With PBE, we obtain for the (100) surface of HfWO₄ in P2₁, No. 4 (9.9 Å slab) an E_vac − E_VBM of 4.55 eV.
With MACE-MPA-0 (machine-learned potential), we obtain for BaCaTa₂O₆ in Fm3̄m, No. 225 an enthalpy of formation of -2.94 eV per atom.
Calculations on N(C) (site 4 of 4) in VSi₃C₄ in P3m1, No. 156 (1 out of 16) with HSE06 yield a net spin magnetization integrated over the cell of 0.967 Bohr magnetons and a maximum local spin moment of 0.229 Bohr magnetons.
With PET-OMAD-S+D3(BJ) (machine-learned potential), we obtain for 4H-SnS2 in P63mc an atomic volume of 21.1 Å³/atom.
Calculations on PbSnSSe in R3m, No. 160 with PBE yield an atomic volume of 27.5 Å³/atom.
As measured, CdSe (wurtzite, P63mc) has an ionisation energy of 6.62 eV (photothreshold). With HSE06, we obtain for the (10-10) surface of wurtzite CdSe in P63mc (7.6 Å film) an E_vac − E_VBM of 6.26 eV.
With PBEsol, we obtain for a thin film exposing the (100) face of Ag₃Sn (approximately 7 Å thick, with Pd on the outermost Ag sites) (remark: doubtful) a DOS near E_F (about ±0.2 eV) of 0.366 states/eV per atom.
Calculations on the (11-20) surface of HgZnSeTe in P3m1 (10.8 Å film) with r2SCAN yield an electron affinity of 4.42 eV.
Calculations on an ultrathin sheet of TiVS₄ in P2/m, No. 10 (2-layer stack) with PBE+D3(BJ) yield a workfunction of 5.65 eV.
With AM05, we obtain for Se(S) (next to 1 Cu) in SrCuOS in Pm, No. 6 (1 out of 8) (remark: doubtful) a DOS near E_F (about ±0.4 eV) of 0.331 states/eV per atom.
Experiment gives BaMnO3 (P63/mmc) a = 5.7, c = 4.816 Å (295 K, powder X-ray diffraction). Experiment gives BaMnO3 (β, hexagonal, P63/mmc) a density of 6.11 g/cm³ (X-ray density). Calculations on 2H-barium manganite in P6₃/mmc, No. 194 with PBEsol (remark: not the ground state) yield a lattice parameter along the a axis of 5.657 Å, a c-axis length of 4.853 Å, a mass density of 5.933 g cm⁻³, an average nearest-neighbor distance ⟨d_NN⟩ of 2.086 Å and a mean nearest-neighbour (NN) distance of barium for a coordination number of 12 of 2.929 Å.
Calculations on the (110) surface of LaPtGe in I4₁md, No. 109 (4.6 Å slab) with r2SCAN yield a workfunction of 3.04 eV.